Computed values

GaGeP (No. 156) by Hartree-Fock+SOC (remark: without LO-TO splitting) => maximum zone-center phonon frequency (no LO-TO splitting) 415 cm-1
CsRhSe2 (R3m) by PET-OMAD-S (machine-learned potential) (remark: without LO-TO splitting) => maximum zone-center phonon frequency (no LO-TO splitting) 230 cm-1
ordered CdSn0.5Ge0.5As2 (No. 82) by PET-MAD-S 1.6 (machine-learned potential) (remark: without LO-TO splitting) => maximum zone-center phonon frequency (no LO-TO splitting) 246 cm-1
antiperovskite Sr3PbO (No. 221), (110)-plane biaxial strain: -1% by PET-OMAD-S (machine-learned potential) (remark: without LO-TO splitting) => maximum zone-center phonon frequency (no LO-TO splitting) 258 cm-1
ordered HfSi0.75Ge0.25S (No. 121) by r2SCAN+rVV10 (remark: without LO-TO splitting) => maximum zone-center phonon frequency (no LO-TO splitting) 394 cm-1
TaNbMo2C3 (R3m) by GGA-PBEsol (remark: without LO-TO splitting) => maximum zone-center phonon frequency (no LO-TO splitting) 686 cm-1
monoclinic Ga2S3 by r²SCAN (remark: without LO-TO splitting) => maximum zone-center phonon frequency (no LO-TO splitting) 405 cm-1; vs lab value: highest zone-centre phonon 407 cm⁻¹ (powder, Raman scattering)
Sb2S2Se (No. 166), 1.5 GPa by CHGNet 0.3.0+D3(BJ) (machine-learned potential) (remark: doubtful: it relaxed to a cell whose proportions differ from the given one's by over 8%; without LO-TO splitting) => maximum zone-center phonon frequency (no LO-TO splitting) 313 cm-1
Ba2ZrPdO6 (No. 225) by r²SCAN (remark: without LO-TO splitting) => maximum zone-center phonon frequency (no LO-TO splitting) 749 cm-1
BaLaPd2 (P4/mmm) by GGA-PBEsol (remark: without LO-TO splitting) => maximum zone-center phonon frequency (no LO-TO splitting) 131 cm-1
Cd5NiO6 (C2/m) by r²SCAN (remark: without LO-TO splitting) => maximum zone-center phonon frequency (no LO-TO splitting) 481 cm-1
Pb2SeS (C2/m) by r²SCAN (remark: without LO-TO splitting) => maximum zone-center phonon frequency (no LO-TO splitting) 203 cm-1